DFT results

Task: estimate the r²SCAN+rVV10 result for CsSi3As3 (space group Pmn21).
Answer: volume 27.1 Å³/atom

Q: What does r²SCAN+rVV10 give for tetragonal LiCu$_{2}$InS$_{4}$ (lithium copper indium sulfide) (space group #82)?
A: The volume is 19.6 Å³/atom.

Q: What does r²SCAN+rVV10 give for rhombohedral K-Ba-Zn-Sn compound K$_{2}$Ba$_{4}$Zn$_{5}$Sn$_{29}$ (space group #160)?
A: The volume is 32.5 Å³/atom.

Q: What does r²SCAN give for monoclinic Na$_{3}$Zr$_{4}$Se$_{7}$ (sodium zirconium selenide) (space group #12)?
A: The volume is 21.9 Å³/atom.

Task: estimate the r²SCAN result for Si2OS3 (space group P-31m).
Answer: volume 22.1 Å³/atom

Q: What does r²SCAN+rVV10 give for monoclinic NbTeCl$_{3}$OF$_{4}$ (space group #8)?
A: The volume is 18.3 Å³/atom.

Q: What does r²SCAN give for hexagonal Ba-Sr-Ag compound BaSrAg$_{4}$ (space group #191)?
A: The volume is 28.1 Å³/atom.

Q: What does r²SCAN+U give for orthorhombic Sr$_{4}$Mn$_{3}$O$_{10}$ (strontium manganese oxide) (space group #64)?
A: The volume is 12.6 Å³/atom.
As measured, Sr4Mn3O10 (Cmce) has a volume of 12.58 Å³/atom (293 K, diffraction).